## Ca2ZrTiO6 in I4/m, on the lattice of Sr2ZrTiO6
HSE06 hybrid DFT results
computed minimum vertical band gap: 4.214 eV

## Cd in Fm-3m
DFT (PBEsol) results
atomic volume: 21 Å^3/atom
measured: Cd (P63/mmc): volume 21.59 Å³/atom (diffraction)

## Mg2O3Zn in P-3m1, #164
MACE-MPA-0 (machine-learned potential) results
atomic volume: 10 Å^3/atom

## AlAsGa3N2P in Cm, #8, under biaxial strain of +0.75% in the (010) plane
vdW-DF-cx results
average DOS within approximately ±0.2 eV of the Fermi level: 0.089 states/eV per atom